C8H8Br2CoN4 (I4122): calculated and measured properties

Volume: calculated: r2SCAN+rVV10 11.92 Å³/atom | expt.: 12.41 Å³/atom (293 K, diffraction)